DFT results

BiClTe [P6₃mc, hexagonal] by DFT-LDA => volume 30.5 Å3/atom
PbS₂Zn [R3̄m, rhombohedral] by rev-vdW-DF2 => volume 25.5 Å3/atom
MgHfO3 [Cmce] by GGA-PBEsol => volume 11.9 Å3/atom
alpha-BW by MACE-MPA-0 (machine-learned potential) => volume 10.5 Å3/atom; vs lab value: volume 10.27 Å³/atom (diffraction)
Mg2MoN2F [P-6m2] by revPBE => volume 11.9 Å3/atom
InN [F-43m] by GGA-PBE => volume 16.1 Å3/atom; vs lab value: InN (P63mc): volume 15.39 Å³/atom (diffraction)
AgLa₂Sb₄Zn [P4̄m2, tetragonal] by LAK => volume 28.2 Å3/atom
fluorite-type CoSi2 [Fm-3m] by r²SCAN => volume 12.5 Å3/atom; vs lab value: volume 12.87 Å³/atom (diffraction)
TiFe2Co2Ni7 [P-4m2] by vdW-DF-cx => volume 10.9 Å3/atom
Ba₄Mn₃O₁₂W [Im3̄m, cubic] by PBE+U => volume 13.3 Å3/atom
HfO₄Zr [P4̄m2, tetragonal], at 3 GPa by SevenNet-l3i5 (machine-learned potential) => volume 11.3 Å3/atom
Ba2Bi2Te5 [P-3m1] by rVV10 => volume 40.2 Å3/atom
CsPbCl2Br [P4/mmm], +2.4% biaxial strain in the (100) plane by GGA-PBE => volume 41.3 Å3/atom
CoNiPt₂Si₄ [Pm, monoclinic] by GGA-PBEsol => volume 13.2 Å3/atom
FePt [Imm2, orthorhombic] by GGA-PBEsol => volume 13.4 Å3/atom; vs lab value: FePt (P4/mmm): volume 13.80 Å³/atom (diffraction)
LaLu₂O₆Y [Pm, monoclinic], +2% axial strain in the [100] direction by GGA-PBEsol => volume 13.8 Å3/atom